Calculated properties

Task: estimate the PBEsol result for cesium potassium manganese sulfide (CsK2MnS4) in I-42m.
Answer: formation energy -0.89 eV per atom

Task: estimate the OFR2 result for the W-Pd-Cu compound WPd2Cu in Fmmm (remark: doubtful: it includes the strain energy of another functional's geometry).
Answer: formation energy 0.09 eV per atom

Task: estimate the PBEsol result for the Ni-Pt-Ag compound Ni3Pt2Ag in Cm.
Answer: formation energy 0.09 eV per atom

Task: estimate the optB88-vdW result for the Hf-Ni-Zn-Al compound Hf2Ni4ZnAl in P-3m1.
Answer: formation energy -0.56 eV per atom

Task: estimate the optB88-vdW result for Sc6SnTe4S in C2/m (remark: doubtful: it includes the strain energy of another functional's geometry).
Answer: formation energy -1.24 eV per atom

Task: estimate the RPA@r2SCAN result for strontium lead oxide (SrPbO3) in Pm-3m.
Answer: formation energy -1.80 eV per atom
When SrPbO3 (Pnma) is measured, the formation enthalpy is -949.4 kJ/mol (powder, 298.15 K, isoperibol solution calorimetry in 6M HCl).

Task: estimate the RPA@r2SCAN result for TaRh2Al5 in I4/mmm.
Answer: formation energy -0.67 eV per atom

Task: estimate the PET-OMat-S (machine-learned potential) result for potassium sodium iodide (KNa4I5) in Immm.
Answer: formation energy -1.41 eV per atom

Q: What does PET-OMat-S (machine-learned potential) give for the Cr-Cu compound CrCu3 in Pm-3m (remark: not the ground state)?
A: The formation energy is 0.24 eV per atom.

Task: estimate the r²SCAN result for barium strontium manganese oxide (Ba2SrMnO6) in Fm-3m.
Answer: formation energy -2.40 eV per atom

Task: estimate the PBEsol result for Au8Zn2Sn in C2/m.
Answer: formation energy -0.12 eV per atom

Task: estimate the r²SCAN result for the Hf-Zr-Pt-Pd compound HfZrPt2Pd4 in P4/mmm.
Answer: formation energy -0.98 eV per atom